Calculated properties

1. Cu2Rb2STe (Amm2), N dopant on a S site, 1-in-6 replacement: DD-r2SCANH theoretical maximum bandgap in the neighbourhood of the Fermi energy 2.907 eV, theoretical gap between the highest occupied and lowest unoccupied levels 2.907 eV, M_tot per cell 1 μB, largest single-site spin moment (m_max) 0.535 μB
2. tin disulfide (SnS2) (R-3m), Zr dopant on a Sn site (site 1 of 2), 1-in-12 replacement: r2SCAN meta-GGA theoretical maximum bandgap in the neighbourhood of the Fermi energy 1.028 eV, theoretical gap between the highest occupied and lowest unoccupied levels 1.028 eV; vs experimental value: undoped SnS2 (P-3m1): band gap = 2.2 eV (298 K, direct)
3. Ba2O8Zr3 (C2/m): DD-r2SCANH theoretical maximum bandgap in the neighbourhood of the Fermi energy 6.714 eV, theoretical gap between the highest occupied and lowest unoccupied levels 6.714 eV
4. 4H-zinc sulfide, Sn dopant on a S site (site 1 of 2), 1-in-16 replacement: r2SCAN meta-GGA (remark: doubtful: the moment doesn't fit the electron count, so bands are partly filled on this k-mesh) theoretical maximum bandgap in the neighbourhood of the Fermi energy 0.359 eV, theoretical gap between the highest occupied and lowest unoccupied levels 0.000 eV; vs experimental value: undoped ZnS (4H, P63mc): band gap = 3.85 eV
5. As2Ga7Sb5 (I-4m2): HSE06 hybrid DFT theoretical maximum bandgap in the neighbourhood of the Fermi energy 0.704 eV, theoretical gap between the highest occupied and lowest unoccupied levels 0.704 eV
6. SnGeSi6 (Pmm2): r2SCAN meta-GGA theoretical maximum bandgap in the neighbourhood of the Fermi energy 0.427 eV, theoretical gap between the highest occupied and lowest unoccupied levels 0.427 eV
7. MgCd2STe2 (Cm): DSH theoretical maximum bandgap in the neighbourhood of the Fermi energy 2.337 eV, theoretical gap between the highest occupied and lowest unoccupied levels 2.337 eV
8. chalcopyrite copper aluminum ditelluride, Pb dopant on a Cu site, 1-in-8 replacement: DFT (PBEsol) theoretical maximum bandgap in the neighbourhood of the Fermi energy 0.597 eV, theoretical gap between the highest occupied and lowest unoccupied levels 0.000 eV; vs experimental value: undoped CuAlTe2 (I-42d): band gap = 2.06 eV
9. Hg5S6Zn (P3m1), neutral vacant S site (site 6 of 6), supercell size: 36 atoms: r2SCANh+SOC theoretical maximum bandgap in the neighbourhood of the Fermi energy 1.070 eV, theoretical gap between the highest occupied and lowest unoccupied levels 1.070 eV
10. Ga4BNP4 (Cm), neutral P-on-Ga antisite (site 3 of 4), 30-atom cell: N12 theoretical maximum bandgap in the neighbourhood of the Fermi energy 0.638 eV, theoretical gap between the highest occupied and lowest unoccupied levels 0.638 eV
11. BaTl2S2 (R-3m), Zn substituting for Tl, 1 in 14: HSE06 hybrid DFT theoretical maximum bandgap in the neighbourhood of the Fermi energy 0.909 eV, theoretical gap between the highest occupied and lowest unoccupied levels 0.694 eV, M_tot per cell 1 μB, largest single-site spin moment (m_max) 0.090 μB
12. CsRb3Cu2As2 (Pm), neutral As-on-Cu antisite, 32-atom cell: HSE06 hybrid DFT theoretical maximum bandgap in the neighbourhood of the Fermi energy 1.284 eV, theoretical gap between the highest occupied and lowest unoccupied levels 1.284 eV
13. La2O9W2 (P-1), Cd dopant on a La site (site 2 of 2), 1-in-4 replacement: TPSS theoretical maximum bandgap in the neighbourhood of the Fermi energy 2.175 eV, theoretical gap between the highest occupied and lowest unoccupied levels 0.750 eV
14. AsGa8Sb7 (Amm2), neutral As interstitial, supercell size: 32 atoms: HSE06 hybrid DFT theoretical maximum bandgap in the neighbourhood of the Fermi energy 0.426 eV, theoretical gap between the highest occupied and lowest unoccupied levels 0.426 eV, M_tot per cell 1 μB, largest single-site spin moment (m_max) 0.325 μB
15. AlAs2In3Sb2 (Amm2), neutral F in an interstitial position, supercell size: 32 atoms: HSE06 hybrid DFT theoretical maximum bandgap in the neighbourhood of the Fermi energy 0.486 eV, theoretical gap between the highest occupied and lowest unoccupied levels 0.000 eV
16. Al2In3P4Sb (Cm), neutral vacant In site (site 3 of 3), supercell size: 30 atoms: r2SCAN meta-GGA (remark: doubtful) theoretical maximum bandgap in the neighbourhood of the Fermi energy 0.737 eV